First-principles data

With DFT-PBE, we obtain for monoclinic AgCuGeS3 (Cm) a volume of 20.9 Å³ per atom. With PET-OMat-S (machine-learned potential), we obtain for orthorhombic TiTaW2 (Cmm2) a bulk elastic modulus of 202 GPa. Calculations on hexagonal boron nitride (BN) (P-6m2) ((0001)-plane biaxial strain: -1%) with rev-vdW-DF2 yield a CBM effective mass of 0.81 m_e. With DFT-PBEsol, we obtain for monoclinic lithium niobate (LiNbO3) (P21/c) (+3% strain applied along the [010] axis) a lattice parameter along the a axis of 6.091 Å, a cell parameter along the b axis of 8.437 Å, a length of lattice vector c of 9.358 Å, a calculated density of 4.084 g/cc, a mean nearest-neighbour (NN) spacing of 1.907 Å and a shortest Li–neighbor distance in the first coordination shell of 1.906 Å. In the lab, unstrained LiNbO3 (R3c) shows a density of 4.63 g/cm³ (single crystal). With MACE-MPA-0 (machine-learned potential), we obtain for hexagonal LiPbGe (P63/mmc) (remark: without LO-TO splitting) a maximum zone-center phonon frequency (no LO-TO splitting) of 247 cm⁻¹. With DFT (LDA), we obtain for tetragonal Ge2SnSe2Te (I4/mmm) a ΔE_f of -0.16 eV atom⁻¹. Calculations on Hf3Si3N8 (Imm2) with DFT-r2SCAN yield a lattice parameter along the a axis of 5.705 Å, a cell parameter along the b axis of 6.168 Å, a length of lattice vector c of 8.842 Å, a calculated density of 7.811 g/cc and a mean nearest-neighbour (NN) spacing of 1.866 Å. Calculations on orthorhombic MgZnO2 (Pmc21) with DFT-PBE (remark: doubtful: it includes the strain energy of another functional's geometry) yield a ΔE_f of -1.94 eV atom⁻¹. Calculations on tetragonal Li2InSb (P4/mmm) (+2.4% (001) biaxial strain, out-of-plane dimension fixed) with PBE+D3(BJ) (remark: doubtful: the k-mesh, or the interpolation on it, may be too coarse) yield a strain energy of 6.883 meV atom⁻¹ and a mean in-plane normal stress in the tension-positive convention of 2.127 GPa. Calculations on orthorhombic Ta3NbO10 (Pmm2) with DFT-r2SCAN yield a calculated direct band gap of 2.909 eV. Calculations on rock-salt zinc sulphide (Fm-3m) with DFT (LDA) (remark: doubtful: it includes the strain energy of another functional's geometry) yield a total energy with respect to the P63mc structure of 272.2 meV atom⁻¹. Calculations on rhombohedral AlGaO3 (R3c) ((0001)-plane biaxial strain: +2.4%) with DFT-r2SCAN yield a CBM effective mass of 0.33 m_e. With DFT-PBEsol, we obtain for monoclinic Nb2W2As3P5 (Cm) (+1% strain applied along the [010] axis) (remark: doubtful: the average over energy may be far from the value at the Fermi level itself, and can even change the other way) a D(E) averaged from about 0.4 eV below to about 0.4 eV above E_F of 0.296 states/eV per atom. With optB88-vdW, we obtain for Cd5SSe2Te2 (R3m) a ΔE_f of -0.53 eV atom⁻¹. Calculations on SrPbTiSnO6 (P42/mmc) with MACE-MPA-0 (machine-learned potential) yield a ΔE_f of -2.40 eV atom⁻¹. With DFT-PBEsol, we obtain for tetragonal In2PAs (P-4m2) (+3% strain applied along the [001] axis) (remark: without LO-TO splitting) a maximum zone-center phonon frequency (no LO-TO splitting) of 289 cm⁻¹. With DFT (LDA), we obtain for orthorhombic ScInTe2H2 (Pmm2) a ΔE_f of -0.47 eV atom⁻¹. Calculations on Dy2Fe14Al3 (R-3m) with DFT-PBE yield a lattice parameter along the a axis of 8.438 Å and a length of lattice vector c of 12.62 Å. Calculations on In2AsSb (P3m1) with rSCAN yield a calculated E_gap of 0.00 eV. Measurements on InAs0.50Sb0.50 (alloy, zinc blende, F-43m) find a band gap of 0.11 eV (film, 5 K, magneto-infrared transmission). Calculations on orthorhombic LaSn2 (Cmmm) with DFT-PBE yield a D(E) averaged from about 0.2 eV below to about 0.2 eV above E_F of 0.514 states/eV per atom. Calculations on wurtzite CdTe (P63mc) with WC yield a volume of 34.4 Å³ per atom. In the lab, CdTe (F-43m) shows a volume of 34.01 Å³/atom (diffraction). With revTPSS, we obtain for monoclinic Fe3NiP4 (Pm) (+3% strain applied along the [100] axis) a D(E) averaged from about 0.2 eV below to about 0.2 eV above E_F of 0.424 states/eV per atom, a strain energy of 11.29 meV atom⁻¹ and an axial stress under uniaxial loading (tensile positive) of 10.44 GPa. With PET-OMAD-S+D3(BJ) (machine-learned potential), we obtain for rhombohedral CdBe3SSe3 (R3m) a volume of 18.2 Å³ per atom. Calculations on hcp cobalt (P63/mmc) with DFT-PBEsol yield a magnetic moment of 1.57 μB/atom. In the lab, it shows a saturation moment per atom of 1.72 μB (bulk).